{"compound": "FeCo3PtNi3", "space_group": "P4mm", "system": "+1% uniaxial strain along [001]", "method": "DFT (PBE)", "net magnetic moment μ [μB/atom]": 1.27}
{"compound": "TiNb3N4", "space_group": "P-6m2", "method": "DFT (PBE)", "volume per atom [Å^3/atom]": 10.7}
{"compound": "Pt5Mo", "space_group": "Cm", "method": "DFT-LDA", "volume per atom [Å^3/atom]": 14.7}
{"compound": "Ru3VZr2Si3", "space_group": "Amm2", "system": "under uniaxial strain of -4.5% in the [100] direction", "method": "DFT-LDA", "density of electronic states g(E) within roughly 0.2 eV on either side of the Fermi level [states/eV per atom]": 0.825, "spin polarization around the Fermi energy [%]": 1.96}
{"compound": "Nb2CSi", "space_group": "R-3m", "method": "DFT (PBEsol)", "volume per atom [Å^3/atom]": 13.9}
{"compound": "SnNiCu2", "space_group": "Amm2", "method": "WC", "density of electronic states g(E) within roughly 0.2 eV on either side of the Fermi level [states/eV per atom]": 0.439}
{"compound": "PtRu3", "space_group": "P-6m2", "system": "biaxial ε∥ = -1%, (0001) plane", "method": "PET-MAD-S 1.6 (machine-learned potential)", "volume per atom [Å^3/atom]": 13.8}
{"compound": "TaZrSr2O6", "space_group": "P4/mmm", "method": "DFT (PBEsol)", "enthalpy of formation [eV per atom]": -3.16}
{"compound": "platinum monogermanide", "space_group": "P213", "method": "DFT (PBEsol)", "volume per atom [Å^3/atom]": 16.2, "experiment": "PtGe (Pnma): volume 16.14 Å³/atom (diffraction)"}
{"compound": "NaVO2", "space_group": "C2/m", "system": "+2.4% biaxial strain in the (100) plane", "method": "WC", "net magnetic moment μ [μB/atom]": 0.00}
{"compound": "Nb3Ru3CN5", "space_group": "P4mm", "method": "AM05", "calculated bandgap energy [eV]": 0.00}
{"compound": "Nb4HfN5", "space_group": "I4/m", "method": "DFT (PBE)", "density of electronic states g(E) within roughly 0.2 eV on either side of the Fermi level [states/eV per atom]": 0.318}